Within DFT-PBEsol, the (001) surface of In (Cmce) (5.1 Å film) is found to have a work function of 4.12 eV. When In (tetragonal, In type, I4/mmm) is measured, the work function is 4.08 eV.
a (100)-oriented WMoN₂ surface (Pnnm, no. 58) (4.9 Å thick film) was studied in DFT (LDA), where its work function equals 5.00 eV.
Within DFT-PBEsol, a (112̄0)-oriented SrCu₂Ga surface (R3̄m, no. 166) (8.5 Å thick film) is found to have a work function of 3.62 eV.
a (111)-oriented L12 AuCu₃ surface (Pm3̄m, no. 221) (4.3 Å thick film) was studied in DFT (LDA), where its work function equals 5.30 eV.
A two-dimensional (2D) nanosheet of 1T'-MoTe₂ (thickness of 2 layers) was studied in PBE+D3(BJ), where its work function equals 4.43 eV. When MoTe2 (1T' (monoclinic), P21/m) is measured, the work function is 4.5 eV (film, UPS).
The (101) surface of LaFeSi (P4/nmm) (10.5 Å film) was studied in DFT-PBE (remark: doubtful), where its work function equals 3.86 eV. Measurements on LaFeSi (P4/nmm) find a work function of 3.2 eV (powder).
Within DFT-PBE, a (112̄0)-oriented HfZrN₂ surface (P6̄m2, no. 187) (9.4 Å thick film) is found to have a work function of 3.75 eV.
a (0001)-oriented TaGeSi surface (P3₂12, no. 153) (11.1 Å thick film) was studied in DFT-PBEsol, where its work function equals 4.32 eV.
Within DFT-PBEsol, the (110) surface of HfTaC2 (P4/mmm) (9.0 Å film) is found to have a work function of 3.53 eV.
Within DFT (LDA), a (0001)-oriented W₄Re surface (R3̄m, no. 166) (4.5 Å thick film) is found to have a work function of 4.18 eV.
Within DFT-PBEsol, a (112̄0)-oriented ZrTiN₂ surface (P6̄m2, no. 187) (7.7 Å thick film) is found to have a work function of 3.06 eV.
The (111) surface of L12 Fe3Ni (Pm-3m) (6.1 Å film) was studied in revPBE, where its work function equals 4.63 eV.